Computed values

BiSrCdAsO6 (R3)
functional: WC
remark: doubtful: it includes the strain energy of another functional's geometry
ΔHf: -1.5 eV/atom

SnAgSc (P-6m2)
functional: optB88-vdW
ΔHf: -0.4 eV/atom

Mg7Sb (P-6m2)
functional: DFT-HSE06
ΔHf: -0.1 eV/atom

ordered HfGe0.25Sn0.75 (P-43m)
functional: DFT-r2SCAN
ΔHf: 0.6 eV/atom

ordered Mg0.25Hg0.375Zn0.375Te (P3m1)
functional: PET-OMAD-S+D3(BJ) (machine-learned potential)
ΔHf: -0.3 eV/atom

Zr3O (P6322)
functional: SevenNet-0 (machine-learned potential)
ΔHf: -1.4 eV/atom

AlB2-type YB2 (P6/mmm)
functional: RPA@r2SCAN
ΔHf: -0.7 eV/atom

ordered Ba0.5Sr0.25Ca0.25S (Cmmm)
functional: DFT-HSE06
ΔHf: -2.2 eV/atom

Hf3Mn2Pd (P4/mmm)
functional: vdW-DF-C09
ΔHf: -0.4 eV/atom

ZrGaSi (P-6m2)
functional: DFT-r2SCAN
ΔHf: -0.4 eV/atom

Al3Ga3N5As (P3m1)
functional: DFT-PBEsol
ΔHf: -0.7 eV/atom

CdTlFBr2 (P2_1/m)
functional: DFT (LDA)
remark: doubtful: it includes the strain energy of another functional's geometry
ΔHf: -1.4 eV/atom

Sn2Ni2CuAg3 (Amm2)
functional: DFT-PBEsol
ΔHf: 0.0 eV/atom

barium iron tantalate (Fm-3m)
functional: rev-vdW-DF2
remark: not the ground state; doubtful: it includes the strain energy of another functional's geometry
ΔHf: -2.8 eV/atom

ordered Mg0.5Zn0.5O (I-42d)
functional: MACE-MPA-0 (machine-learned potential)
ΔHf: -2.2 eV/atom

SnAu (I4/mmm)
functional: DFT-r2SCAN
ΔHf: -0.1 eV/atom
expt.: SnAu (P63/mmc): formation enthalpy = -30.5 kJ/mol (at 273 K, by metal solution calorimetry)

Mo2NbCN2 (Amm2)
functional: DFT (LDA)
remark: doubtful: it includes the strain energy of another functional's geometry
ΔHf: -1.1 eV/atom

Mo2VTi2 (R-3m)
functional: RPA@r2SCAN
ΔHf: -0.1 eV/atom

ordered Sn0.5Ge0.25Si0.25 (Pmm2)
functional: DFT-PBEsol
ΔHf: 0.1 eV/atom

NiRh3 (P-6m2)
functional: DFT (LDA)
remark: not the ground state; doubtful
ΔHf: 0.1 eV/atom

LaCo2SnSi (I4mm)
functional: mBEEF
remark: doubtful: it includes the strain energy of another functional's geometry
ΔHf: -0.5 eV/atom

ordered Ba0.25Sr0.75GaSi (P-6m2)
functional: r2SCAN+rVV10
remark: doubtful: it includes the strain energy of another functional's geometry
ΔHf: -0.6 eV/atom

delafossite copper gallium oxide
functional: DFT-r2SCAN
ΔHf: -1.5 eV/atom

TiCoSi (P4/nmm)
functional: DFT-HSE06
ΔHf: -0.6 eV/atom

ordered Ga2Si0.5Ge1.5O7 (R-3m)
functional: DFT-r2SCAN
ΔHf: -1.9 eV/atom

CaMg2P2O8 (R-3)
functional: DFT (LDA)
remark: doubtful: it includes the strain energy of another functional's geometry
ΔHf: -3.0 eV/atom

Hf6C2O (P-31m)
functional: MS-B86bl
ΔHf: -1.0 eV/atom

AgGa2AsTe2 (I-4m2)
functional: SevenNet-0 (machine-learned potential)
ΔHf: -0.3 eV/atom

ScSb3S6 (R-3)
functional: DFT-PBEsol
ΔHf: -0.7 eV/atom

Cu2Pt (C2/m)
functional: r2SCAN+rVV10
ΔHf: -0.1 eV/atom

ZrBe5 (P6/mmm)
functional: rMS-RPBEl
ΔHf: -0.2 eV/atom

ordered Cd0.4Hg0.4Zn0.2S (R3m)
functional: DFT-PBEsol
ΔHf: -0.5 eV/atom